First-principles data

crystal	space group	functional	result	expt.
mercury aluminum oxide (HgAl2O4)	Fd-3m	HSE06 hybrid DFT	calculated lowest direct bandgap 2.92 eV; calculated electronic band gap E_g with SOC included 2.84 eV	-
lanthanum tin oxide (La2Sn3O9)	P6_3/mmc	HSE06 hybrid DFT	calculated lowest direct bandgap 3.43 eV; calculated electronic band gap E_g with SOC included 3.42 eV; mass per unit volume 6.12 g cm⁻³; E_compound − E_competing phases 242 meV per atom	-
CdAlSbTe	R3m	HSE06 hybrid DFT	calculated lowest direct bandgap 1.70 eV; mass per unit volume 5.05 g cm⁻³; E_compound − E_competing phases 21 meV per atom	-
CaTi2SnO6	Amm2	HSE06 hybrid DFT	calculated lowest direct bandgap 2.87 eV; calculated electronic band gap E_g with SOC included 2.87 eV	-
LiAlSi	F-43m	HSE06 hybrid DFT	calculated lowest direct bandgap 2.29 eV; mass per unit volume 2.00 g cm⁻³; E_compound − E_competing phases -99 meV per atom	-
orthorhombic AgInS2	-	HSE06 hybrid DFT	calculated lowest direct bandgap 1.66 eV; calculated electronic band gap E_g with SOC included 1.65 eV; mass per unit volume 4.79 g cm⁻³; E_compound − E_competing phases -63 meV per atom	band gap = 1.96 eV (orthorhombic, single crystal), band gap = 1.98 eV (300 K, polarized electroreflectance); AgInS2 (chalcopyrite, I-42d): density = 5 g/cm³ (X-ray)
orthorhombic perovskite YGaO3	-	HSE06 hybrid DFT	calculated lowest direct bandgap 5.83 eV; mass per unit volume 6.27 g cm⁻³; E_compound − E_competing phases 45 meV per atom	-
Na6Hf2O7	P-1	HSE06 hybrid DFT	calculated lowest direct bandgap 4.56 eV	-
romarchite (SnO)	-	r2SCAN+rVV10	calculated lowest direct bandgap 2.21 eV	smallest direct gap = 2.27 eV
Sc3GaO6	R-3	r2SCAN meta-GGA	calculated lowest direct bandgap 5.06 eV	-
NaAsF6	Fm-3m	HSE06 hybrid DFT	calculated lowest direct bandgap 8.10 eV	-
potassium lithium magnesium selenide (KLiMgSe2)	I-4m2	HSE06 hybrid DFT	calculated lowest direct bandgap 3.60 eV; calculated electronic band gap E_g with SOC included 3.31 eV; mass per unit volume 2.99 g cm⁻³; E_compound − E_competing phases -15 meV per atom	-
zinc scandium oxide (Zn2Sc2O5)	R3m	HSE06 hybrid DFT	calculated lowest direct bandgap 4.26 eV	-
CaTeF6	Fm-3m	HSE06 hybrid DFT	calculated lowest direct bandgap 5.75 eV	-
barium cadmium sulfide (BaCdS2)	Pnma	HSE06 hybrid DFT	calculated lowest direct bandgap 2.64 eV; calculated electronic band gap E_g with SOC included 2.64 eV	-
Rb2Sn(OH)6	R-3	HSE06 hybrid DFT	calculated lowest direct bandgap 5.70 eV	-
LaHBrF	R-3m	HSE06 hybrid DFT	calculated lowest direct bandgap 5.75 eV; calculated electronic band gap E_g with SOC included 5.34 eV; mass per unit volume 4.77 g cm⁻³; E_compound − E_competing phases 28 meV per atom	-
cesium cadmium arsenide (CsCd4As3)	P4/mmm	HSE06 hybrid DFT	calculated lowest direct bandgap 0.84 eV	-
Be2Ge2As3P	C2	HSE06 hybrid DFT	calculated lowest direct bandgap 1.68 eV	-
lithium chromium oxide (Li8CrO6)	P6_3cm	HSE06 hybrid DFT	calculated lowest direct bandgap 4.06 eV	-
ZrSn(BO3)2	R-3	HSE06 hybrid DFT	calculated lowest direct bandgap 4.59 eV	-
Tl3Cu3Ta2S8	C2	HSE06 hybrid DFT	calculated lowest direct bandgap 3.03 eV; calculated electronic band gap E_g with SOC included 2.52 eV	-
beta-GaTe	-	HSE06 hybrid DFT	calculated lowest direct bandgap 1.50 eV; calculated electronic band gap E_g with SOC included 0.81 eV	GaTe (P63/mmc): smallest direct gap = 1.45 eV (film, optical transmission)
spinel La2CdSe4	-	HSE06 hybrid DFT	calculated lowest direct bandgap 1.43 eV; calculated electronic band gap E_g with SOC included 1.29 eV	-